Q: What does SevenNet-0 (machine-learned potential) give for the (001) surface of ZrSi2 [Cmcm] (5.5 Å film)?
A: The surface energy is 1.75 J m⁻².

Q: What does PBEsol give for vacancy-ordered double perovskite Rb2WCl6 [Fm-3m]?
A: The atomic volume is 26.3 Å³ per atom.
Measurements on it find a volume of 27.42 Å³/atom (293 K, diffraction).

Q: What does PBE give for the (100) surface of alpha-cristobalite SiO2 [P41212] (10.2 Å film)?
A: The calculated electronic band gap is 2.31 eV.
As measured, bulk SiO2 (phase not stated) has a band gap of 9.0 eV (indirect).

Q: What does PET-OMAD-S (machine-learned potential) give for a (11-20)-oriented surface of TiNbC2 [R-3m, No. 166] (9.3 Å film)?
A: The surface energy is 3.67 J m⁻².

Q: What does LDA give for a (100)-oriented surface of β-tin-type InSb [I-4m2, No. 119] (14.5 Å film)?
A: The DOS near EF (about ±0.2 eV) is 0.470 states/eV per atom.

Task: estimate the r²SCAN+D3(BJ)-ATM result for a (100)-oriented surface of Ti4O5 [I4/m, No. 87] (6.6 Å film).
Answer: DOS near EF (about ±0.2 eV) 0.332 states/eV per atom

Q: What does r²SCAN+rVV10 give for a (010)-oriented surface of Na2CoGaO4 [C2/m, No. 12] (5.9 Å film)?
A: The surface energy is 1.85 J m⁻².

Task: estimate the PET-OMAD-S+D3(BJ) (machine-learned potential) result for AlGa3Se4 [P3m1, No. 156].
Answer: atomic volume 23.0 Å³ per atom

Q: What does rSCAN give for a (010)-oriented surface of Pb5S4Se [C2/m, No. 12] (8.6 Å film)?
A: The electron affinity is 3.31 eV.

Q: What does HSE06@PBE give for ferroelectric LiNbO3 [R3c]?
A: The calculated electronic band gap is 5.46 eV.
In the lab, it shows an optical gap of 3.8 eV (single crystal, approximate, absorption edge at 330 nm).

Task: estimate the optB86b-vdW result for 1T-TiTe2 [P-3m1].
Answer: DOS near EF (about ±0.2 eV) 0.501 states/eV per atom and mean Fermi speed 3.965 10⁵ m/s

Q: What does optB88-vdW give for the (100) surface of PtNiGe2 [Pmn21] (7.3 Å film)?
A: The electronic density of states at the Fermi level N(EF) is 0.468 states/eV per atom.

Q: What does rev-vdW-DF2 give for a freestanding sheet of PbTiTe3 [R3m, No. 160] (1 layer)?
A: The E_form is -0.42 eV/atom.

Q: What does HSE06@PBE give for a freestanding sheet of In2SeS [P-3m1, No. 164] (4 layers)?
A: The electron affinity is 4.49 eV.

Task: estimate the PET-OMat-S (machine-learned potential) result for SbNbSe4 [P2/m, No. 10] (remark: doubtful: it includes the strain energy of another functional's geometry).
Answer: E_form -0.46 eV/atom

Q: What does PBE+D3(BJ) give for a freestanding sheet of BiSbS3 [C2/m, No. 12] (2 layers)?
A: The electron affinity is 5.16 eV.

Q: What does MACE-MPA-0 (machine-learned potential) give for Sn3N4 [I-43d, No. 220]?
A: The B0 is 111 GPa.
In the lab, Sn3N4 (Fd-3m) shows a bulk modulus of 158 GPa (powder, high-pressure X-ray diffraction in argon).

Q: What does PBE give for a (001) film of TiO2 (about 9 Å thick)?
A: The a-axis lattice constant is 4.646 Å, the nearest-neighbor distance averaged over all atoms is 1.805 Å and the thickness t measured between outermost atomic centres is 7.683 Å.

Q: What does PBE give for a neutral F(i) center in CsTlSnF6 [P3m1, No. 156] (27-atom cell)?
A: The largest displacement magnitude among host-lattice atoms is 0.968 Å.

Task: estimate the r2SCAN result for the (11-20) surface of ilmenite-type ZnGeO3 [R-3] (10.0 Å film) (remark: doubtful: the cells may differ in a second way, such as a distortion that only some of them made, so their differences needn't come from the stated change).
Answer: surface energy 1.39 J m⁻²

Task: estimate the PET-OMat-S (machine-learned potential) result for the (11-20) surface of AuInSeTe [R3m] (4.5 Å film).
Answer: surface energy 0.05 J m⁻²

Q: What does PBEsol give for a (110)-oriented surface of c-BN (7.7 Å film)?
A: The electron affinity is 4.28 eV.
In the lab, BN (cubic, F-43m) shows an electron affinity of -0.3 eV.

Task: estimate the r²SCAN+D3(BJ)-ATM result for MgZn5GaAl3O12 [Cm, No. 8] (remark: doubtful: it includes the strain energy of another functional's geometry).
Answer: E_form -2.30 eV/atom

Task: estimate the LDA result for a (11-20)-oriented surface of GaAlN2 [P3m1, No. 156] (7.8 Å film).
Answer: nearest-neighbor distance averaged over all atoms 1.848 Å, film thickness (nucleus to nucleus) 6.329 Å and minimum distance between any two atoms 1.785 Å